DFT results

Carbon on the nitrogen site (C_N) in H4NF in P63mc (1 in every 6 substituted) was studied in RPBE, where its net spin magnetization integrated over the cell equals 1 μ_B and its largest local spin magnetic moment μ_spin equals 0.277 μ_B. A neutral arsenic-on-selenium antisite defect (As_Se) (site 1 of 2) in a sheet of As2Se3 (supercell size: 30 atoms) was studied in RPBE, where its net spin magnetization integrated over the cell equals 1 μ_B and its largest local spin magnetic moment μ_spin equals 0.221 μ_B. GeSi2C2Sn in Cm was studied in optB86b-vdW, where its calculated Eg equals 0.00 eV. A neutral tungsten vacancy defect (Vac_W) in WGeSi in I4mm (pure-element reservoirs, 27-atom supercell) was studied in PBE, where its formation energy E_f equals 2.09 eV. Within PBEsol, a (110)-oriented chalcopyrite CdGeAs2 surface (8.4 Å thick film) is found to have a VBM depth below vacuum of 4.98 eV. Within mBJ, Cl substituting for O (site 1 of 2) in ScBi2FeO6 in R3 (16.7% Cl) (remark: not the ground state) is found to have a calculated highest occupied to lowest unoccupied eigenvalue gap of 1.619 eV. Within LAK, W in Im-3m is found to have a volume of 16.2 Å^3/atom. As measured, it has a volume of 15.85 Å³/atom (diffraction). Within PBE, the (010) surface of TiTaAl4 in Amm2 (5.8 Å film) is found to have a workfunction of 4.30 eV. Phosphorus on the selenium site (P_Se) (site 2 of 2) in TlGaTeSe in Ama2 (1 in every 8 substituted) was studied in AM05 (remark: doubtful: it includes the strain energy of another functional's geometry), where its substitution energy E_sub equals 1.90 eV. Within PBE, tungsten on the hafnium site (W_Hf) in monoclinic HfO2 in P21/c (1 in every 8 substituted) (remark: doubtful) is found to have a largest local spin magnetic moment μ_spin of 0.849 μ_B. a (010)-oriented PdNiGeSi surface in Pmn21 (5.7 Å thick film) was studied in PBE, where its nearest-neighbor distance averaged over all atoms equals 2.378 angstrom, its extent of the slab's atomic coordinates along the surface normal equals 4.759 angstrom and its minimum interatomic distance equals 2.303 angstrom. Within PBEsol, a (100)-oriented NbNiAl2 surface in I-4m2 (7.6 Å thick film) (remark: doubtful: it includes the strain energy of another functional's geometry) is found to have a surface energy σ of 1.99 J/m2. a (11-20)-oriented AlBNSb surface in R3m (10.2 Å thick film) was studied in PBEsol, where its density of states within about 0.2 eV of the Fermi energy equals 0.135 states/eV per atom. Within PET-OMAD-S (machine-learned potential), a (11-20)-oriented TaS surface in P-6m2 (8.2 Å thick film) is found to have a surface energy σ of 1.32 J/m2. Zirconium on the hafnium site (Zr_Hf) in HfTi2NbN4 in C2/m (doped with 16.7% zirconium) was studied in r²SCAN, where its density of states within about 0.4 eV of the Fermi energy equals 0.384 states/eV per atom. The (11-20) surface of GeSiCSn in P3m1 (3.7 Å film) was studied in PBE, where its calculated Eg equals 0.72 eV.